r2SCAN gives CuNbO3 (C2/m) (+1.5% biaxial strain in the (100) plane) an E(ε) − E(0) of 1.742 meV per atom and an average in-plane stress (tensile positive) of 1.352 GPa. r2SCAN gives Sr4CdCuP2As2 (Pm) a frequency of the lowest Γ-point optical mode (negative values denote imaginary frequencies) of 48.40 cm-1. r2SCAN gives Si5CGe4 (I-4m2) (external pressure of 6 GPa) a frequency of the lowest Γ-point optical mode (negative values denote imaginary frequencies) of 78.54 cm-1. LDA predicts that Ag2ZnGeTe4 (I-4) has a formation energy per atom of -0.11 eV atom⁻¹. HSE06 predicts that BaLaTe2 (R-3m) has a cell volume per atom of 37.8 Å³ per atom. When Cs2TlCl5 (Pnma) is measured, the volume is 32.49 Å³/atom (diffraction). PET-OMAD-S (machine-learned potential) gives Cs2TlCl5 (I4mm) a cell volume per atom of 35.6 Å³ per atom. PET-OMat-S (machine-learned potential) gives Sr2CaO3 (P-3m1) (ε_biax = +1% in the (0001) plane, all other strains zero) (remark: without LO-TO splitting) a maximum zone-center phonon frequency (no LO-TO splitting) of 439 cm-1. LDA predicts that Si4GeSn3 (Cmm2) (+4.5% biaxial strain in the (001) plane) has a frequency of the lowest Γ-point optical mode (negative values denote imaginary frequencies) of 64.77 cm-1. PET-OMat-S (machine-learned potential) gives MgCu2In (P4/mmm) a formation energy per atom of -0.04 eV atom⁻¹. PET-OMAD-S (machine-learned potential) gives BiGaS3 (P2_1/m) a formation energy per atom of -0.51 eV atom⁻¹. PBEsol gives YAlB (Cmcm) (lattice parameters set to YAlC values) a mean density of states in a window of roughly ±0.2 eV centred on EF of 0.573 states/eV per atom, an isotropically averaged Drude plasma energy of 4.833 eV and a ρ × λ (directional average) of 11.47 10⁻¹⁶ Ω m². LDA gives AuAlS2 (P6_3/mmc) a directionally averaged hole effective mass (harmonic mean) of 0.604 m_e. GW (G₀W₀@HSE06) predicts that stannite Cu2CdSiTe4 (I-42m) (+3% biaxial strain in the (110) plane, other dimensions held) has a computed minimum vertical band gap of 0.985 eV. MACE-MPA-0 (machine-learned potential) gives Nb3Cu2AuZn6 (Cmmm) a bulk modulus B0 of 138 GPa. LDA gives NbAs (I4_1md) ((110) plane strained biaxially by +2%) a frequency of the lowest Γ-point optical mode (negative values denote imaginary frequencies) of 145.1 cm-1. MN12-SX gives Al3PAs2 (Imm2) a computed minimum vertical band gap of 2.348 eV. GW (G₀W₀@HSE06) predicts that PbMoSe4 (I4_1/a) has a computed energy gap of 0.88 eV. r2SCAN+D4 predicts that GaBrI2 (P-1) (remark: doubtful) has a directionally averaged hole effective mass (harmonic mean) of 2.184 m_e. TM gives YFe2SiP (I4mm) a formation energy per atom of -0.93 eV atom⁻¹. r2SCAN gives Ti2VAl2 (Amm2) a cell volume per atom of 15.4 Å³ per atom. vdW-DF3-opt2 gives YAsV2O8 (I-4m2) a frequency of the lowest Γ-point optical mode (negative values denote imaginary frequencies) of -193.2 cm-1. In the lab, BeO (P63mc) shows a volume of 6.90 Å³/atom (diffraction). PBEsol+D3(BJ) predicts that rock-salt BeO has a cell volume per atom of 5.9 Å³ per atom. HSE06 predicts that ordered ZrCuGe0.5Si0.5As (P-4m2) has a computed energy gap of 0.00 eV. r2SCAN gives ordered LiIn0.5Ga0.5Se2 (I-4) a directionally averaged hole effective mass (harmonic mean) of 0.532 m_e.